DFT results

PBr2Cl (P2_12_12_1, orthorhombic); r2SCAN+D4; V/N 31 Å^3/atom
MgMnO2 (R-3m, rhombohedral); DFT (PBE); V/N 10 Å^3/atom
TcCo2RhP2 (Pmn2_1, orthorhombic); r2SCAN+rVV10; V/N 12 Å^3/atom
Bi3SbI2Br2 (Cm, monoclinic); r2SCAN+rVV10; V/N 36 Å^3/atom
KCuP (P6_3/mmc, hexagonal); DFT (r2SCAN); V/N 23 Å^3/atom
mercury(II) sulfate (I4_1/amd, tetragonal); r2SCANh; V/N 13 Å^3/atom; vs experiment: HgSO4 (Pmn21): volume 12.65 Å³/atom (diffraction)
FeCoAs2 (Pmc2_1, orthorhombic); DFT (r2SCAN); V/N 14 Å^3/atom
Pa2IrAs (R-3m, rhombohedral); DFT (r2SCAN); V/N 24 Å^3/atom
Ti2Rh4Sn3 (R-3m, rhombohedral); DFT (r2SCAN); V/N 17 Å^3/atom
Sc4MgZrSi4 (P4/m, tetragonal); DFT (r2SCAN); V/N 19 Å^3/atom
CrSI (P4_2/mmc, tetragonal); DFT (PBE); V/N 25 Å^3/atom
TiFe7Si2 (R-3m, rhombohedral); r2SCAN+rVV10; V/N 11 Å^3/atom
ZrCu2Al3 (P6/mmm, hexagonal); DFT (r2SCAN); V/N 15 Å^3/atom
CeMgN2 (R-3m, rhombohedral); DFT (r2SCAN); V/N 14 Å^3/atom
vanadium difluoride (P312, trigonal); r2SCAN+rVV10; V/N 12 Å^3/atom; vs experiment: VF2 (P42/mnm): volume 12.44 Å³/atom (diffraction)
CsKBe2O3 (C2/m); r2SCAN+rVV10; V/N 17 Å^3/atom
Ta2NiC2 (Immm, orthorhombic); DFT (r2SCAN); V/N 10 Å^3/atom
Ti2VMnAs2 (P-4m2, tetragonal); DFT (r2SCAN); V/N 15 Å^3/atom
Ti5Mo5Ge2B4 (I4, tetragonal); DFT (r2SCAN); V/N 13 Å^3/atom
C4N5S3Cl3 (P2_1/m, monoclinic); r2SCAN+D4; V/N 17 Å^3/atom; vs experiment: volume 17.36 Å³/atom (293 K, diffraction)
BaSrLuTaO6 (I-4); DFT (r2SCAN); V/N 14 Å^3/atom
caesium tetrafluoroaluminate (I4_1/amd, tetragonal); DFT (PBE); V/N 24 Å^3/atom; vs experiment: CsAlF4 (P-62m): volume 16.12 Å³/atom (diffraction)
Pd3Pb2S2 (Cmmm, orthorhombic); DFT (PBE); V/N 22 Å^3/atom
Pt5Ga3 (Pbam, orthorhombic); DFT (PBE); V/N 15 Å^3/atom; vs experiment: Pt5Ga3 (Cmmm): volume 14.74 Å³/atom (diffraction)
Sr4AgPSe2 (Cmcm, orthorhombic), spin-restricted; DFT (r2SCAN); V/N 31 Å^3/atom
MnPd3O6 (Cmmm); r2SCAN+U; V/N 11 Å^3/atom
Tb(OH)3 (P63/m); DFT (r2SCAN); V/N 13 Å^3/atom
Rb3FeO2 (P4_2/mnm, tetragonal); DFT (r2SCAN); V/N 25 Å^3/atom
calcium hexafluoroplatinate(IV) (R-3, rhombohedral); r2SCAN+U; V/N 15 Å^3/atom; vs experiment: volume 14.64 Å³/atom (diffraction)
NaCa2GdS4 (I4/mmm); DFT (r2SCAN); V/N 23 Å^3/atom
tribarium dinitride (P-3m1, trigonal); DFT (r2SCAN); V/N 31 Å^3/atom
Mn2OF2 (I-42d, tetragonal); r2SCAN+U; V/N 12 Å^3/atom